Computed values

Within r2SCAN, MgScSe2I [I-4m2] (at a pressure of 4.5 GPa) (remark: doubtful) is found to have a lattice parameter c of 15.91 angstrom.
δ-AuSn [P6_3/mmc] (+1% uniaxial deformation along [11-20]) was studied in r2SCAN, where its lattice parameter c equals 5.599 angstrom, its density equals 11.37 g/cm^3, its mean distance to the closest neighbouring atom equals 2.839 angstrom, its minimum distance from Au to its nearest neighbors equals 2.800 angstrom, its d_max from Au to its first coordination shell equals 2.882 angstrom and its mean lateral strain ε_lat equals -0.456 %. Experiment gives unstrained AuSn (NiAs type, P63/mmc) a = 4.31, c = 5.5 Å (composition may deviate from nominal). Experiment gives unstrained AuSn (δ, NiAs type, P63/mmc) a density of 11.74 g/cm³.
Fe2PtPd [P4/mmm] (-1% (100) biaxial strain) was studied in PBEsol, where its lattice parameter c equals 3.657 angstrom, its density equals 13.03 g/cm^3, its mean distance to the closest neighbouring atom equals 2.621 angstrom, its minimum distance from Pt to its nearest neighbors equals 2.621 angstrom, its d_max from Pt to its first coordination shell equals 2.684 angstrom and its strain along the (100) plane normal equals 1.140 %.
Within rev-vdW-DF2, Mo4S3Se3Te2 [P3m1] (remark: doubtful) is found to have a lattice parameter c of 26.11 angstrom.
Within PBEsol, KAu5 [P6/mmm] (remark: doubtful) is found to have a lattice parameter c of 4.467 angstrom. Experiment gives KAu5 (P6/mmm) a = 5.663, c = 4.483 Å (diffraction).
Within PBEsol, MnFeNi2 [I-4m2] (-1.5% uniaxial deformation along [100]) (remark: not the ground state; doubtful: the cells may be in different spin or electronic states, so their differences needn't come from the stated change) is found to have a lattice parameter c of 7.371 angstrom, a density of 8.496 g/cm^3, a mean distance to the closest neighbouring atom of 2.460 angstrom, a minimum distance from Mn to its nearest neighbors of 2.460 angstrom, a d_max from Mn to its first coordination shell of 2.556 angstrom and a mean lateral strain ε_lat of 5.068 %.
Fe2AsI [P-6m2] was studied in PBEsol (remark: doubtful), where its lattice parameter c equals 5.850 angstrom and its mean I-site bond distance (CN = 6) equals 2.813 angstrom.
Al3As2Sb [I-4m2] was studied in PBE (remark: doubtful), where its lattice parameter c equals 17.66 angstrom.